Compound, Symmetry, expt., Theory, Remark, Volume [Å³/atom]
NaLuS2 (sodium lutetium sulfide), "R-3m, #166", "volume 21.69 Å³/atom (300 K, diffraction)", r2SCANh, -, 21.6
chalcopyrite ZnSnAs2, I-42d, volume 25.04 Å³/atom (diffraction), GGA-PBE, -, 26.3
Mg3Al2Si3O12, "Ia-3d, #230", volume 9.40 Å³/atom (diffraction), vdW-DF2, -, 9.9
marcasite-type OsP2, -, volume 14.64 Å³/atom (diffraction), HSE, -, 14.5
stannite Cu2ZnSnSe4, -, volume 22.93 Å³/atom (diffraction), SCAN, -, 22.9
TmIn3, Pm-3m, volume 23.72 Å³/atom (diffraction), r2SCAN+D4, -, 23.7
half-Heusler TiCoSb, -, -, rVV10, -, 17.4
L10 MnPt, -, volume 13.79 Å³/atom (diffraction), RPBE, -, 15.1
Ca5(BO3)3F, Cm, volume 12.59 Å³/atom (diffraction), HSE06+D3, -, 12.3
Cu3N (copper nitride), "Pm-3m, #221", volume 13.87 Å³/atom (diffraction), revTPSS, -, 13.5
Cs2CO3, P21/c, volume 21.21 Å³/atom (diffraction), B3LYP, it relaxed far from the starting structure, 23.1
paratellurite (TeO2), -, volume 14.70 Å³/atom (diffraction), r2SCANh, -, 15.0
BiTeI, P3m1, -, PBE0, -, 41.1
hexagonal HfB2, -, volume 9.90 Å³/atom (diffraction), rVV10, -, 10.1
Th3P4-type La3Te4, -, volume 31.88 Å³/atom (diffraction), HSE, -, 32.1
AlB2-type YB2, P6/mmm, volume 11.98 Å³/atom (diffraction), "PET-MAD (a learned potential that was trained on r2SCAN), at its own relaxed structure and not DFT's", -, 12.2
tetragonal TlInSe2, -, volume 27.90 Å³/atom (diffraction), vdW-DF-cx, -, 27.3
AlB2-type CrB2, P6/mmm, volume 7.82 Å³/atom (diffraction), "MACE-MPA-0 (a learned potential that was trained on PBE), at its own relaxed structure and not DFT's", -, 7.5
claudetite (As2O3), P21/c, volume 15.74 Å³/atom (diffraction), optB88-vdW, -, 15.9
Ba, Im-3m, "volume 63.44 Å³/atom (300 K, diffraction)", r2SCAN+D3, -, 63.2
Pb3Bi(PO4)3, "Cc, #9", -, optB86b-vdW, -, 14.8
Cs2ZnSn3Se8 (cesium zinc tin selenide), "P2_12_12_1, #19", "volume 32.44 Å³/atom (293 K, diffraction)", BLYP, it relaxed far from the starting structure, 42.2
LiBa4Ga5Se12 (lithium barium gallium selenide), "P-42_1c, #114", "volume 27.35 Å³/atom (93 K, diffraction)", rVV10, -, 28.7
monoclinic KClO3, "P2_1/m, #11", volume 17.05 Å³/atom (diffraction), r2SCAN+rVV10, -, 16.3